{"formula": "GaN", "case": "thin (110)-oriented layer, slab thickness of about 10 Å", "xc": "DFT-LDA", "EA [eV]": 4.5}
{"formula": "Pb2SSe(100)", "sg": "P4/nmm", "case": "6.4-Å-thick slab", "xc": "DFT (PBEsol)", "EA [eV]": 4.0}
{"formula": "rocksalt RbCl(001)", "case": "16.4-Å-thick slab", "xc": "MS2", "EA [eV]": 0.8, "observed": "RbCl (Fm-3m): electron affinity = 0.5 eV (film, photoelectric yield with synchrotron radiation)"}
{"formula": "Ga2AlP2As(11-20)", "sg": "P3m1", "case": "3.9-Å-thick slab", "xc": "rSCAN", "EA [eV]": 3.8}
{"formula": "PtSe2", "case": "freestanding sheet", "xc": "HSE03", "EA [eV]": 4.2}
{"formula": "In4Ga4SeS3Te4", "case": "sheet", "xc": "DFT (PBE)", "remark": "doubtful", "EA [eV]": 3.9}
{"formula": "Ga2S2Se(010)", "sg": "Cc", "case": "13.1-Å-thick slab", "xc": "HSE06@PBE", "EA [eV]": 4.2}
{"formula": "W2MoS6", "sg": "Cm", "case": "freestanding sheet, 1 monolayer", "xc": "DFT (PBE)", "EA [eV]": 4.0}
{"formula": "LiZnN", "case": "thin (110)-oriented layer, slab thickness of about 10 Å", "xc": "HSE06@PBE", "EA [eV]": 3.2}
{"formula": "SrCa2F6", "sg": "Immm", "case": "(110) surface, 6.5 Å film", "xc": "HSE06@PBE", "EA [eV]": 1.2}
{"formula": "alpha-GeS", "case": "freestanding sheet, 1 monolayer", "xc": "DFT-LDA", "EA [eV]": 3.6, "observed": "GeS (Pnma): electron affinity = 4.11 eV (photoemission ionisation energy minus band gap)"}
{"formula": "SnSiO4", "case": "thin (010)-oriented layer, thickness ≈ 10 Å, indexed as {110} in the underlying tetragonal cell", "xc": "HSEsol", "EA [eV]": 5.5}
{"formula": "thortveitite-type Mg2As2O7(110)", "sg": "C2/m", "case": "10.4-Å-thick slab", "xc": "r2SCAN meta-GGA", "EA [eV]": 3.7}
{"formula": "Sb2S3", "case": "sheet", "xc": "PBEsol+D3(BJ)", "EA [eV]": 4.1}
{"formula": "Ba2AgSb(110)", "sg": "Fm-3m", "case": "11.6-Å-thick slab", "xc": "r2SCAN meta-GGA", "EA [eV]": 2.5}
{"formula": "TiGe2O6(001)", "sg": "C2", "case": "11.6-Å-thick slab", "xc": "PBEsol+U", "EA [eV]": 4.8}